Simulation summary

InAl5P4Sb2 in P1, No. 1, As_{P} defect (site 2 of 4), 1 in 12 | DFT-r2SCAN | lattice constant a 4.075 Å | lattice parameter b 8.190 Å | c lattice constant 9.139 Å | ⟨d⟩ from the doped site to its 4 NNs 2.516 Å | change in average atomic volume 0.587 %
Nb5B2P in Fmmm, No. 69, Bi_{P} defect, 1 in 4 | DFT-r2SCAN | lattice constant a 8.861 Å | lattice parameter b 8.866 Å | c lattice constant 11.66 Å | ⟨d⟩ from the doped site to its 10 NNs 2.807 Å | change in average atomic volume 3.171 %
LuCo2Ge2 in I4/mmm, No. 139, In_{Ge} defect, 1 in 10 | DFT-r2SCAN | lattice constant a 3.909 Å | c lattice constant 10.07 Å | ⟨d⟩ from the doped site to its 5 NNs 2.497 Å | change in average atomic volume 2.460 %
Li2MnTeO6 in R3, No. 146, vanadium substituting for Te, 1 in 4 | DFT-r2SCAN | lattice constant a 4.961 Å | c lattice constant 13.09 Å | ⟨d⟩ from the doped site to its 6 NNs 1.906 Å | change in average atomic volume -0.749 %
wurtzite-stannite Cu2ZnSiSe4, Pb_{Si} defect, 1 in 4 | DFT-r2SCAN | lattice constant a 7.837 Å | lattice parameter b 6.839 Å | c lattice constant 6.512 Å | ⟨d⟩ from the doped site to its 4 NNs 2.668 Å | change in average atomic volume 3.251 %
alpha-Bi2Se3 | r²SCAN+D3(BJ) | lattice constant a 4.143 Å | c lattice constant 29.41 Å; vs measured: a = 4.156, c = 28.736 Å (powder X-ray diffraction)
Ti3Se4 in P6_3/m, No. 176, Nb_{Ti} defect, 1 in 12 | DFT-r2SCAN | lattice constant a 9.899 Å | c lattice constant 3.587 Å | ⟨d⟩ from the doped site to its 6 NNs 2.632 Å | change in average atomic volume 0.182 %
lacunar spinel V4AlS8 in F-43m, No. 216, Br_{S} defect (4-fold site), 1 in 16 | DFT-r2SCAN (remark: doubtful) | lattice constant a 9.814 Å | change in average atomic volume 5.702 %
Cs2V5O13 in I4mm | DFT-r2SCAN | lattice constant a 7.802 Å | c lattice constant 11.74 Å; vs measured: a = 7.762, c = 11.74 Å (tetragonal, X-ray diffraction)
ordered Ba0.5Sr0.5Mg2 in F-43m, No. 216 | DFT-r2SCAN | lattice constant a 9.232 Å
SnAs in I4mm, No. 107 | DFT-r2SCAN | lattice constant a 3.967 Å | c lattice constant 6.362 Å
Ga4Al2PSb5 in R3 | DFT-r2SCAN | lattice constant a 7.366 Å | c lattice constant 21.05 Å | calculated density 4.899 g/cm³ | average nearest-neighbour interatomic distance 2.545 Å | average distance d_avg from Sb to the 4 nearest atoms 2.656 Å
ordered Cd0.25Hg0.5Zn0.25Te in P-4m2, No. 115, In_{Cd} defect, 1 in 4 | DFT-r2SCAN | lattice constant a 4.567 Å | c lattice constant 13.03 Å | ⟨d⟩ from the doped site to its 4 NNs 2.854 Å | change in average atomic volume 1.195 %
K4BeP2 in R-3m, No. 166, Sb_{P} defect, 1 in 14 | DFT-r2SCAN | lattice constant a 5.599 Å | c lattice constant 25.34 Å | average nearest-neighbor distance at the doped site 2.280 Å | change in average atomic volume 1.811 %
Al2B4N5As in R3, No. 146, Cd_{Al} defect (site 2 of 2), 1 in 8 | DFT-r2SCAN | lattice constant a 5.021 Å | c lattice constant 15.25 Å | ⟨d⟩ from the doped site to its 4 NNs 2.177 Å | change in average atomic volume 1.966 %
SrAu2Al2, (100)-cut slab, about 9 Å thick (on the ordered crystal's own axes) | DFT-PBEsol | lattice constant a 4.312 Å | lattice parameter b 11.31 Å | average nearest-neighbour interatomic distance 2.691 Å | vertical height h between the lowest and highest atoms 6.323 Å
Hf2CrIr in P4/mmm, No. 123 | DFT-r2SCAN | lattice constant a 3.234 Å | c lattice constant 6.506 Å | calculated density 14.68 g/cm³ | average nearest-neighbour interatomic distance 2.800 Å | average distance d_avg from Hf to the 14 nearest atoms 2.992 Å
Ta2Mn3Ni in R-3m, No. 166 | DFT-r2SCAN | lattice constant a 4.677 Å | c lattice constant 12.12 Å | calculated density 12.70 g/cm³ | average nearest-neighbour interatomic distance 2.493 Å | average distance d_avg from Mn to the 6 nearest atoms 2.369 Å
La2MnPt4Si3 in P-4m2, Fe substituting for Mn, 1 in 4 | DFT-r2SCAN (remark: not the ground state) | lattice constant a 4.301 Å | c lattice constant 10.04 Å | ⟨d⟩ from the doped site to its 4 NNs 2.499 Å | change in average atomic volume -0.374 %
ZrAg2 in I4/mmm, No. 139, Ta_{Zr} defect, 1 in 9 | DFT-r2SCAN | lattice constant a 3.520 Å | c lattice constant 9.027 Å | ⟨d⟩ from the doped site to its 10 NNs 2.930 Å | change in average atomic volume -1.086 %
Ti2AlN in P6_3/mmc, No. 194, Cl_{N} defect, 1 in 8 | DFT-r2SCAN | lattice constant a 3.009 Å | c lattice constant 13.71 Å | ⟨d⟩ from the doped site to its 6 NNs 2.275 Å | change in average atomic volume 2.854 %
Cs2MoBr6 in Fm-3m, Te substituting for Br, 1 in 24 | DFT-r2SCAN | lattice constant a 10.86 Å | average nearest-neighbor distance at the doped site 2.509 Å | change in average atomic volume 1.338 %
thortveitite (Sc2Si2O7), Pb_{Sc} defect, 25% Pb | DFT-r2SCAN | lattice constant a 6.683 Å | lattice parameter b 8.615 Å | c lattice constant 4.704 Å | ⟨d⟩ from the doped site to its 6 NNs 2.325 Å | change in average atomic volume 4.017 %
K2ZnO2 in Ibam, Rb substituting for K, 1 in 12 | DFT-r2SCAN | lattice constant a 5.974 Å | lattice parameter b 10.49 Å | c lattice constant 5.384 Å | ⟨d⟩ from the doped site to its 10 NNs 3.039 Å | change in average atomic volume 1.046 %
CaRh6As4 in P-6m2, No. 187, Ge_{As} defect (9-fold site), 1 in 12 | DFT-r2SCAN | lattice constant a 7.227 Å | c lattice constant 3.769 Å | ⟨d⟩ from the doped site to its 9 NNs 2.527 Å | change in average atomic volume -0.127 %
PbCdSn2Te4 in C2/m, No. 12 | DFT-r2SCAN | lattice constant a 14.77 Å | lattice parameter b 4.501 Å | c lattice constant 7.801 Å | calculated density 6.933 g/cm³ | average nearest-neighbour interatomic distance 3.123 Å | cell angle beta (conventional cell) 99.75 °
ordered Mg0.25Cd0.25Hg0.5Te in P4mm, No. 99 | DFT-r2SCAN | lattice constant a 4.196 Å | c lattice constant 12.98 Å | calculated density 7.617 g/cm³ | average nearest-neighbour interatomic distance 2.964 Å | average distance d_avg from Te to the 6 nearest atoms 3.062 Å
V15Al in Pm-3m, No. 221 | DFT-r2SCAN | lattice constant a 5.984 Å
1T-TiTe2 in P-3m1, Ge substituting for Ti, 1 in 9 | r²SCAN+D3(BJ) | lattice constant a 3.823 Å | c lattice constant 6.487 Å | ⟨d⟩ from the doped site to its 6 NNs 2.826 Å | change in average atomic volume 1.302 %
MnBiVO5 in P1 | DFT-HSE06 | lattice constant a 5.396 Å | lattice parameter b 6.952 Å | c lattice constant 7.039 Å
ScIn4AlN6 in C2 | DFT-HSE06 | lattice constant a 4.841 Å | lattice parameter b 14.56 Å | c lattice constant 4.871 Å
Ag2HgSnSe2Te2 in Fmm2, No. 42, In_{Sn} defect, 1 in 4 | DFT-r2SCAN | lattice constant a 8.618 Å | lattice parameter b 8.999 Å | c lattice constant 12.75 Å | ⟨d⟩ from the doped site to its 4 NNs 2.705 Å | change in average atomic volume -0.436 %